Simulation summary

When TiPdGe in F-43m (+1.5% biaxial strain in the (110) plane) is calculated with HSE06 hybrid DFT, the volume is 17.4 Å³/atom. As measured, unstrained TiPdGe (P-62m) has a volume of 15.52 Å³/atom (293 K, diffraction).
We ran r2SCAN meta-GGA on davemaoite (calcium metasilicate) in Pm-3m (+3% biaxial strain in the (110) plane) and found that its volume is 9.5 Å³/atom. In experiments on unstrained CaSiO3 (P-1), the volume is 13.23 Å³/atom (diffraction).
We ran r2SCAN meta-GGA on AuGeBi in P3m1 and found that its volume is 23.6 Å³/atom.
When tetragonal YMo5 in P4/mmm is calculated with TPSS, the volume is 17.3 Å³/atom.
When orthorhombic Pt2AgGa in Fmmm is calculated with rev-vdW-DF2, the volume is 15.5 Å³/atom.
We ran rVV10 on trigonal ordered PtTe0.5S1.5 in P-3m1 and found that its volume is 21.6 Å³/atom.
When AgZn2AlS2O2 in Fmm2 is calculated with DFT-LDA, the volume is 15.2 Å³/atom.
We ran r²SCAN+D4 on tetragonal ordered Zn0.5Cd0.5O in P4/mmm (+1.2% uniaxial strain along [001]) and found that its volume is 11.6 Å³/atom.